First-principles data

Ba4GeBr4 in P-43m by DFT-PBEsol => lattice parameter a 7.430 Å
NiAs-type PtBi in P63/mmc, Pb substituting for Bi, 1 in 16 by DFT-PBEsol => lattice parameter a 4.358 Å, c-axis lattice parameter 5.484 Å, mean dopant-site bond length (CN = 6) 2.866 Å, relative change in volume per atom -0.195 %
lithium niobite (LiNbO2), F-on-O substitution, 1 in 16 by DFT-r2SCAN => lattice parameter a 2.897 Å, c-axis lattice parameter 10.57 Å, mean dopant-site bond length (CN = 6) 2.216 Å, relative change in volume per atom 0.918 %
GeSb2Te4 in R3m by r²SCAN+rVV10 => lattice parameter a 4.247 Å, c-axis lattice parameter 42.02 Å, density 6.274 g/cm^3, nearest-neighbor distance averaged over all atoms 2.970 Å, average interlayer distance d 14.01 Å; vs experiment: GeSb2Te4 (stable, layered, R-3m): density = 6.467 g/cm³ (calculated from lattice parameters)
WSe2, 2D form by DFT-PBEsol => lattice parameter a 3.268 Å, nearest-neighbor distance averaged over all atoms 2.523 Å, thickness d from the bottommost to the topmost atom 3.350 Å, average bond length from W to its 6 closest atoms 2.523 Å
fcc Au by DFT-r2SCAN => lattice parameter a 4.123 Å, density 18.67 g/cm^3, nearest-neighbor distance averaged over all atoms 2.915 Å, average bond length from Au to its 12 closest atoms 2.915 Å; vs experiment: a = 4.079 Å (fcc, 298 K, X-ray diffraction), density = 19.3 g/cm³ (native gold)
GeSi2O6 in C2, Ga-on-Si substitution, 1 in 8 by DFT-PBE => lattice parameter a 8.867 Å, b lattice parameter 5.051 Å, c-axis lattice parameter 5.592 Å, mean dopant-site bond length (CN = 4) 1.836 Å, relative change in volume per atom 2.085 %
Tl2SnCl6 in Fm-3m by DFT-PBE => lattice parameter a 10.28 Å, density 4.531 g/cm^3, nearest-neighbor distance averaged over all atoms 2.729 Å, shortest interatomic distance d_min 2.470 Å; vs experiment: a = 9.97 Å (K2PtCl6 type)
Nb2CIn MAX phase in P63/mmc, Mo-on-Nb substitution, 1 in 16 by DFT-r2SCAN => lattice parameter a 3.179 Å, c-axis lattice parameter 14.40 Å, mean dopant-site bond length (CN = 3) 2.157 Å, relative change in volume per atom -0.591 %
ZrTa2C3 in P-3m1, Sc-on-Ta substitution, 1 in 8 by DFT-PBEsol => lattice parameter a 3.195 Å, c-axis lattice parameter 7.844 Å, mean dopant-site bond length (CN = 6) 2.272 Å, relative change in volume per atom 0.621 %
Hf3TaSSe7, 2D form by DFT-PBE => lattice parameter a 6.376 Å, b lattice parameter 7.354 Å, nearest-neighbor distance averaged over all atoms 2.601 Å, thickness d from the bottommost to the topmost atom 3.240 Å, average bond length from S to its 3 closest atoms 2.542 Å
HgZn2Se3 in Imm2 by DFT-PBEsol => lattice parameter a 4.078 Å, b lattice parameter 12.28 Å, c-axis lattice parameter 5.826 Å, density 6.472 g/cm^3, nearest-neighbor distance averaged over all atoms 2.472 Å, shortest interatomic distance d_min 2.433 Å
1T-HfS2, under +1.6% of biaxial strain in the (0001) plane by PBE+D3(BJ) => lattice parameter a 3.656 Å, c-axis lattice parameter 5.724 Å; vs experiment: unstrained HfS2 (1T layered, P-3m1): a = 3.63, c = 5.86 Å
PtPdSi in F-43m, Al-on-Si substitution, 1 in 8 by DFT-PBE => lattice parameter a 5.742 Å, mean dopant-site bond length (CN = 8) 2.527 Å, relative change in volume per atom 0.423 %
NaFeO2 in C2/m by DFT-PBEsol => lattice parameter a 5.321 Å, b lattice parameter 2.982 Å, c-axis lattice parameter 5.594 Å
ScAl3O6 in R3 by DFT-PBEsol => lattice parameter a 4.921 Å, c-axis lattice parameter 13.22 Å, density 3.986 g/cm^3, nearest-neighbor distance averaged over all atoms 1.888 Å, average bond length from Al to its 6 closest atoms 1.930 Å